Calculated properties

compound & space group & measured & theory & remark & computed E$_{gap}$ with SO coupling [eV] \\
\hline
Ba$_{2}$Ag$_{4}$SnSb$_{3}$ & P$\bar{4}$m2 & - & r2SCAN+rVV10 & - & 0.00 \\
Ba$_{4}$BiBr$_{3}$ & Cmmm & - & HSE06 & - & 0.00 \\
Pd$_{6}$Au$_{5}$Bi & Immm & - & HSE06 & - & 0.00 \\
Ca$_{5}$PdPt$_{4}$ & P4/mmm & - & r2SCAN & - & 0.00 \\
Mg15Sb & P-6m2 & - & r2SCAN & - & 0.00 \\
Tl$_{2}$Co$_{3}$ScF$_{12}$ & C2/m & - & r2SCAN+U & - & 0.00 \\
ZrPt$_{5}$As & P4/mmm & - & r2SCAN & - & 0.00 \\
HfTe$_{4}$ & P4/mcc & - & HSE06 & - & 0.00 \\
Ti$_{4}$Pt$_{2}$Cu$_{3}$ & P$\bar{3}$m1 & - & r2SCAN & - & 0.00 \\
Sr$_{2}$AuSi$_{3}$ & Fmmm & - & r2SCAN & - & 0.00 \\
SmPdPb & P$\bar{6}$2m & - & r2SCAN & 4f levels left out & 0.00 \\
La$_{6}$Sn$_{2}$Ge & Amm2 & - & r2SCAN & - & 0.00 \\
TaFeRhAl & F$\bar{4}$3m & - & r2SCAN & - & 0.00 \\
SrAgAu$_{4}$ & F$\bar{4}$3m & - & r2SCAN & - & 0.00 \\
Ti$_{5}$TaOs$_{4}$ & P4/mmm & - & r2SCAN & - & 0.00 \\
SrCa4Pt2 & P21/m & - & r2SCAN & - & 0.00 \\
TaNb$_{14}$Fe & P4/mmm & - & r2SCAN & - & 0.00 \\
rutile TaO$_{2}$ & - & TaO2 (P42/mnm): band gap = 0.3 eV (film, spectroscopic ellipsometry) & HSE06 & - & 0.00 \\
PdTeSe4 & C2/m & - & HSE06 & - & 0.00 \\
Pu$_{2}$HBr$_{3}$ & C2/m & - & r2SCAN+rVV10 & - & 0.00 \\
Sr$_{2}$MgNi$_{3}$Sn$_{4}$ & P$\bar{4}$m2 & - & r2SCAN & - & 0.00 \\
In$_4$Pt$_4$Dy & P6$_3$/mmc & - & r2SCAN & 4f levels left out & 0.00 \\
Zr$_{3}$Bi & P4/mmm & Zr3Bi (A15, Pm-3n): band gap = 0 eV (a metal, no gap) & r2SCAN & - & 0.00 \\
Zr$_{3}$Pd$_{2}$Pt & P2$_{1}$/m & - & r2SCAN & - & 0.00 \\
Fe$_{2}$CoPt$_{2}$ & C2/m & - & r2SCAN & - & 0.00 \\
Rb4SrU3S12 & Im-3m & - & r2SCAN+rVV10 & - & 0.33 \\
Ac$_{2}$Sc$_{2}$Si$_{2}$C & I4/mmm & - & r2SCAN & - & 0.00 \\
HfTiMnRh & P4mm & - & r2SCAN & - & 0.00 \\
LaIBr & Cmcm & - & HSE06 & - & 0.00 \\
Sn$_{3}$Se$_{2}$S & P$\bar{3}$m1 & - & HSE06 & - & 0.18 \\
1T-ZrTe$_{2}$ & - & - & HSE06 & - & 0.00 \\
AuRhSnSe3 & Cmcm & - & HSE06 & - & 0.00 \\